Mn₂CrTaHfSiH₃ in Cm / r²SCAN / enthalpy of formation -0.28 eV per atom
Sc2VN3 in C2/m / r²SCAN / enthalpy of formation -1.86 eV per atom
CoZnSe₂ in P-4m2 / r²SCAN+rVV10 / enthalpy of formation -0.54 eV per atom
GaZnFe in P-3m1 / r²SCAN / enthalpy of formation 0.06 eV per atom
RuTiS₃ in P-1 / r²SCAN+rVV10 / enthalpy of formation -1.15 eV per atom
Mg₂O in P-3m1 / r²SCAN / enthalpy of formation -1.81 eV per atom
MgSr₃GeP₄ in P2₁2₁2₁ / r²SCAN / enthalpy of formation -1.00 eV per atom
MoHf₃Mn₂N₃ in Cmme / r²SCAN / enthalpy of formation -1.21 eV per atom
ordered RhAs₀.₈P₀.₂ in Pmc2₁ / r²SCAN+rVV10 / enthalpy of formation -0.56 eV per atom
Sn₃N₄ (tritin tetranitride) in Cmmm / r²SCAN+rVV10 / enthalpy of formation 0.37 eV per atom
Hg₃TlO₂F₃ in P6₃mc / r²SCAN+rVV10 / enthalpy of formation -1.12 eV per atom
Ga₃LuO₆ in Aea2 / r²SCAN / enthalpy of formation -2.48 eV per atom
Co₂Pa in I4₁/amd / r²SCAN / enthalpy of formation -0.01 eV per atom
Mn₅CP₂ in Pnma / r²SCAN+rVV10 / enthalpy of formation -0.42 eV per atom
Zn₂OsMn₄MoC in Pmmm / r²SCAN / enthalpy of formation -0.02 eV per atom
Sc₂FeCu₂O₆ in P2/m / r²SCAN+U / enthalpy of formation -2.36 eV per atom
InPdMgSb₃ in P3m1 / r²SCAN+rVV10 / enthalpy of formation -0.31 eV per atom
Mg₂BiSe₃F in P-1 / r²SCAN+rVV10 / enthalpy of formation -1.55 eV per atom
Ni2SiTe4 in C2/m / r²SCAN+rVV10 / enthalpy of formation -0.02 eV per atom
V₂GaInO₆ in Pnma / r²SCAN+U / enthalpy of formation -2.25 eV per atom
ZrAlScSe₅ in P2₁/m / r²SCAN+rVV10 / enthalpy of formation -1.51 eV per atom
Ti₂HfO₅ in Cmcm / HSE / enthalpy of formation -3.28 eV per atom
Bi₃O₄ in P-1 / r²SCAN+rVV10 / enthalpy of formation -1.25 eV per atom
Mg₃Si₉B₃₆C in R3m / r²SCAN / enthalpy of formation -0.14 eV per atom
NiY₃BSe₇ in P6₃ / r²SCAN / enthalpy of formation -1.44 eV per atom
cubic perovskite calcium titanium trioxide / r²SCAN / enthalpy of formation -3.38 eV per atom; vs expt.: CaTiO3 (Pnma): formation enthalpy = -1661 kJ/mol (298 K, Kubaschewski's thermochemical tables)
SnCoSi₂ in P4/mmm / r²SCAN / enthalpy of formation 0.05 eV per atom
CoCu₂Se₃ in P321 / r²SCAN+rVV10 / enthalpy of formation -0.23 eV per atom
CdNaOF in P4/mmm / r²SCAN+rVV10 / enthalpy of formation -2.06 eV per atom
GeBN₂Cl in P2₁ / r²SCAN+rVV10 / enthalpy of formation -0.84 eV per atom
MnSi₂ (manganese disilicide) in C2/m / r²SCAN / enthalpy of formation -0.23 eV per atom
W₂Ni₂SiO₁₀ in Cc / r²SCAN+U / enthalpy of formation -2.12 eV per atom